Q: What does MS2 give for C<sub>2</sub>CsLuO<sub>6</sub> [C2/c] (pressure: 20 GPa)?
A: The average volume per atom is 11.2 Å^3/atom.

Q: What does MACE-MPA-0 (machine-learned potential) give for AuPt<sub>3</sub> [Pm-3m]?
A: The average volume per atom is 16.1 Å^3/atom.

Q: What does PBE give for O<sub>6</sub>Pb<sub>2</sub>SnTi [Amm2]?
A: The average volume per atom is 13.8 Å^3/atom.

Task: estimate the PBE+D3(BJ) result for C<sub>2</sub>SiSn [I-42d].
Answer: average volume per atom 12.9 Å^3/atom

Task: estimate the PET-OMat-S (machine-learned potential) result for IrPtGe2 [Pmn21] (at 3 GPa).
Answer: average volume per atom 16.1 Å^3/atom

Task: estimate the PET-OMat-S (machine-learned potential) result for CaSe<sub>8</sub>Te<sub>2</sub>Zn [I-4] (pressure: 4 GPa).
Answer: average volume per atom 25.0 Å^3/atom

Q: What does PET-OMat-S (machine-learned potential) give for Al<sub>13</sub>Co<sub>2</sub>Pb [Amm2]?
A: The average volume per atom is 16.5 Å^3/atom.

Q: What does LAK give for Hg<sub>2</sub>SeTe [P3m1]?
A: The average volume per atom is 34.8 Å^3/atom.

Task: estimate the PBE result for Be2LuN2Cl [P-6m2].
Answer: average volume per atom 11.5 Å^3/atom

Task: estimate the PET-OMat-S (machine-learned potential) result for PbSnGe2 [P-4m2].
Answer: average volume per atom 31.8 Å^3/atom

Task: estimate the SevenNet-0 (machine-learned potential) result for C<sub>2</sub>N<sub>3</sub>Zr<sub>5</sub> [C2/m].
Answer: average volume per atom 12.7 Å^3/atom

Task: estimate the LDA result for Ge<sub>2</sub>SiTa<sub>3</sub> [P-3m1].
Answer: average volume per atom 16.9 Å^3/atom

Task: estimate the MACE-MPA-0 (machine-learned potential) result for aluminum tantalate (AlTaO<sub>4</sub>) [Cmc2<sub>1</sub>] (pressure: 5 GPa).
Answer: average volume per atom 11.8 Å^3/atom
Measurements on AlTaO4 (C2/m) at ambient pressure find a volume of 11.73 Å³/atom (diffraction).

Q: What does PBEsol give for BiK<sub>2</sub>O<sub>6</sub>Ta [Amm2]?
A: The average volume per atom is 13.7 Å^3/atom.

Task: estimate the rev-vdW-DF2 result for rock-salt TiN [Fm-3m].
Answer: average volume per atom 9.5 Å^3/atom
Measurements on TiN (Fm-3m) find a volume of 9.49 Å³/atom (diffraction).

Q: What does PBE give for MnO<sub>4</sub>W [Cmmm]?
A: The average volume per atom is 11.3 Å^3/atom.
Experiment gives MnO4W (P2/c) a volume of 11.53 Å³/atom (diffraction).